[DFT-PBE] Ga2NP (P3m1): volume = 16.1 Å³/atom
[DFT-PBE] GeSn2N4 (P2_1/m, #11): volume = 15.6 Å³/atom
[MACE-MPA-0+D3(BJ) (machine-learned potential)] AlGaP2O8 (C2, #5): volume = 14.3 Å³/atom
[PET-MAD-S 1.6 (machine-learned potential)] Ga7As2Sb5 (R3m): frequency of the lowest Γ-point optical mode (negative values denote imaginary frequencies) = 28.57 cm^-1
[EAM (force field)] Cu4Ti3Al (Im-3m, #229): incompressibility = 95 GPa
[rigid-ion Morse (force field)] cubic perovskite strontium zirconate: Hill shear modulus = 100.9 GPa, polycrystalline Young's modulus (Hill) = 255.5 GPa, elastic stiffness c11 = 401.2 GPa, elastic stiffness c12 = 71.95 GPa, elastic stiffness c44 = 71.94 GPa, VRH Poisson's ratio = 0.266 [observed: SrZrO3 (Pnma): Poisson's ratio 0.25; SrZrO3 (perovskite, Pnma): Young's modulus 169.5 GPa (ceramic, pressureless sintered, nanoindentation)]
[DFT-PBEsol] AlTaO4 (Pbcn), +0.5% biaxial strain in the (010) plane: volume = 10.1 Å³/atom [observed: unstrained AlTaO4 (Pbcn): volume 10.06 Å³/atom (diffraction)]
[PBE+U] Gd2SnS5 (Pbam, #55): enthalpy of formation = -1.72 eV per atom
[MACE-MPA-0 (machine-learned potential)] Ge2Sb2SeTe4 (Cm, #8): volume = 31.6 Å³/atom
[MACE-MPA-0 (machine-learned potential)] TaNb3P4 (Imm2) (remark: without LO-TO splitting): top zone-centre optical mode = 254 cm^-1
[MACE-MPA-0 (machine-learned potential)] Mn3Fe3Zr2N2 (P-4m2, #115): volume = 11.7 Å³/atom
[DFT-PBE] Sr2TiSnO6 (P4/mmm, #123) (remark: doubtful): hole eff. mass (directional harmonic avg.) = 1.138 m0